DFT results

compound  symmetry  case  theory  remark  result  lab value
CdSnSb2  I-42d  +1.5% biaxial strain in the (001) plane  optB88-vdW  -  V/N 37.3 Å³ per atom  -
LiRhPtBi  F-43m  at 9 GPa  GGA-PBEsol  -  V/N 15.3 Å³ per atom  -
CsRbCl₈  Pc, no. 7  -0.75% biaxial strain in the (100) plane  HSE06@PBE  -  calculated smallest direct gap 3.850 eV  -
InGaSe₂  -  freestanding sheet, +3.2% uniaxial strain along a shortest lattice vector, other dimensions held  GGA-PBEsol  -  mean nearest-neighbor separation 2.526 angstrom; height difference Δz between the highest and lowest atoms 5.228 angstrom; smallest first-neighbour distance of gallium 2.456 angstrom; maximum first-shell Ga–neighbour separation r_max 2.606 angstrom  -
MgMnSSe  R3m  -  HSE  not the ground state  magnetization M 1.25 μB per atom  -
GeBi2Te4  R3m  -3% biaxial strain in the (0001) plane  rVV10  -  energy relative to the unstrained structure 12.66 meV per atom; mean in-plane stress σ_∥ (positive = tensile) -2.034 GPa  -
Sn₃S₅Se  P3m1, no. 156  -1% uniaxial strain along [11-20]  PBE+D3  -  electron effective mass 0.38 mₑ  -
HfMo₂Se₅Te  -  freestanding sheet  GGA-PBE  -  DOS within ~0.2 eV of E_F 0.245 states/eV per atom  -
rock-salt InN  Fm-3m  -  r²SCAN  without LO-TO splitting  highest-frequency Γ mode without LO–TO splitting 284 cm-1  InN (F-43m): highest zone-centre phonon = 457 cm⁻¹ (film, Raman scattering)
mercury(II) bromide  -  freestanding sheet  GGA-PBEsol  -  lowest optical phonon frequency at Γ (imaginary shown as negative) 16.11 cm-1  -
WTiSe₃Te  -  freestanding sheet, +1.5% biaxial strain in its plane  GGA-PBE  -  DOS within ~0.2 eV of E_F 0.574 states/eV per atom; energy relative to the unstrained structure 4.962 meV per atom; mean in-plane 2D stress (positive = tensile) 1.550 N/m  -
CsPbI2Br perovskite  P4/mmm  -  B3PW91  -  calculated smallest direct gap 2.367 eV  -
3R-MoTe2  R3m  -  GLLB-SC  -  hole eff. mass (directional harmonic avg.) 1.517 mₑ  -
Pb2ZrTiO6  Pmm2  -0.5% biaxial strain in the (001) plane  r²SCAN  -  a-axis lattice constant 4.012 angstrom; lattice parameter b 7.939 angstrom; unit-cell parameter c 4.335 angstrom; volumetric mass density 7.811 g/cc; mean nearest-neighbor separation 2.037 angstrom; smallest first-neighbour distance of oxygen 1.762 angstrom  -
silver(I) chloride  P6₃mc, no. 186  -  GW (G0W0 from PBE)  -  calculated smallest direct gap 2.527 eV  AgCl (Fm-3m): smallest direct gap = 5.15 eV
W₃MoO₁₂  Pmm2, no. 25  +1.6% biaxial strain in the (001) plane, other dimensions held  r²SCAN  -  calculated smallest direct gap 0.642 eV  -
CoAl4  C2/m  at 10 GPa  MACE-MPA-0 (machine-learned potential)  -  V/N 13.3 Å³ per atom  -
LN  P2₁/c, no. 14  +1% uniaxial strain along [010]  GGA-PBEsol  -  calculated smallest direct gap 3.407 eV  unstrained LiNbO3 (R3c): smallest direct gap = 3.8 eV (single crystal, optical absorption)
PbSi₃C₄  R3m, no. 160  -  GGA-PBEsol  -  calculated VBM–CBM gap 0.00 eV  -
Mo₂SeS₃  -  freestanding sheet, -0.8% biaxial strain in its plane  HSE03  -  calculated VBM–CBM gap 2.21 eV  -
NbS2  -  sheet  GGA-PBE  -  electron work function 6.06 eV  -
BN  F-43m  -2.4% biaxial strain in the (001) plane  GGA-PBE  -  energy relative to the unstrained structure 19.86 meV per atom; mean in-plane stress σ_∥ (positive = tensile) -22.95 GPa  -
InAlAsSb  R3m, no. 160  -  PBE+D3(BJ)  -  V/N 29.2 Å³ per atom  -
Al2Cu  C2/m  -1% biaxial strain in the (001) plane  GGA-PBEsol  -  DOS within ~0.2 eV of E_F 0.288 states/eV per atom  -